First-principles data

r2SCAN+rVV10 predicts that KCu2NbSe4 (space group Ama2) has a mean atomic volume of 25 Å^3/atom. When KCu2NbSe4 (Ama2) is measured, the volume is 25.42 Å³/atom (diffraction).